Computed values

ordered Rb$_{0.5}$Na$_{1.5}$O in P-3m1, on the lattice of RbAg3O2; PBE0; calculated E$_{g}$ (direct): 1.949 eV
ordered Sc$_{0.8}$In$_{0.2}$N in R-3m, +1% biaxial strain in the (0001) plane; DFT (LDA); calculated E$_{g}$ (direct): 1.339 eV
CsPbBr2Cl in P4/mmm, +1.6% biaxial strain in the (100) plane; PBEsol0; calculated E$_{g}$ (direct): 3.236 eV [experimental value: unstrained CsPbBr2Cl (alloy, Pnma): band gap = 2.59 eV]
lithium bismuth niobium oxide Li$_{2}$BiNbO$_{6}$ in R-3; hybrid DFT (HSE06); calculated E$_{g}$ (direct): 2.779 eV